Calculated properties

* In2GaAs3 (space group I-4m2): PET-MAD-S 1.6 (machine-learned potential) bulk modulus K 57 GPa
* PtPd2NiSi4 (space group Pm, monoclinic): MACE-MPA-0 (machine-learned potential) bulk modulus K 155 GPa
* K (space group Im-3m): optB88-vdW bulk modulus K 7 GPa; vs observed: bulk modulus = 3.4 GPa (from measured elastic constants)
* In5PAs2Sb2 (space group Cm, monoclinic): MACE-MPA-0 (machine-learned potential) bulk modulus K 47 GPa
* Pt2Ni2SiGe3 (space group Pm, monoclinic): PET-OMat-S (machine-learned potential) bulk modulus K 141 GPa
* MgGeN2 (space group P3m1, trigonal): PET-OMAD-S (machine-learned potential) bulk modulus K 136 GPa
* Hg2AsBr (space group R3m, rhombohedral): SevenNet-0 (machine-learned potential) bulk modulus K 24 GPa
* Hf3Ta2NbC6 (space group C2/m): PET-MAD-S 1.6 (machine-learned potential) bulk modulus K 242 GPa
* NaLiCl2 (space group P4/mmm): PET-MAD-S 1.6 (machine-learned potential) bulk modulus K 31 GPa
* ordered GaP0.2As0.8 (space group I-4, tetragonal): GFN1-xTB (tight binding) bulk modulus K 59 GPa
* Ti2NbVO8 (space group Cmm2, orthorhombic): MACE-MPA-0 (machine-learned potential) bulk modulus K 165 GPa
* CdHg2Zn5Se8 (space group Pm, monoclinic): PET-OMat-S (machine-learned potential) bulk modulus K 50 GPa
* Ta2Zr3MoC6 (space group P3m1, trigonal): PET-OMAD-S (machine-learned potential) bulk modulus K 260 GPa
* Hf3Si3N8 (space group C2, monoclinic): MACE-MPA-0 (machine-learned potential) bulk modulus K 167 GPa
* Th2Zn17 (space group R-3m, rhombohedral): MACE-MPA-0 (machine-learned potential) bulk modulus K 91 GPa
* Hf4S7Se (space group R3m): PET-MAD-S 1.6 (machine-learned potential) bulk modulus K 47 GPa
* In4PAs2Sb (space group Cm, monoclinic): GGA-PBE bulk modulus K 47 GPa
* orthorhombic GeSe: rVV10 bulk modulus K 29 GPa; vs observed: bulk modulus = 37.9 GPa
* BiSb3Se3Te3 (space group R3m, rhombohedral): MACE-MPA-0+D3(BJ) (machine-learned potential) bulk modulus K 34 GPa
* LaYAl2O6 (space group Imm2, orthorhombic): MACE-MPA-0+D3(BJ) (machine-learned potential) bulk modulus K 193 GPa
* RuVO4 (space group Cmmm): CHGNet 0.3.0 (machine-learned potential) (remark: doubtful: it relaxed to a cell whose proportions differ from the given one's by over 8%) bulk modulus K 180 GPa
* WZ InP: GGA-PBEsol bulk modulus K 68 GPa; vs observed: InP (F-43m): bulk modulus = 71 GPa (from measured elastic constants)
* GeS (space group R3m, rhombohedral): GGA-PBEsol bulk modulus K 51 GPa; vs observed: GeS (alpha-SnS type, Pnma): bulk modulus = 40.7 GPa
* GaP (space group P-6m2, hexagonal): GFN1-xTB (tight binding) bulk modulus K 74 GPa; vs observed: GaP (F-43m): bulk modulus = 88.3 GPa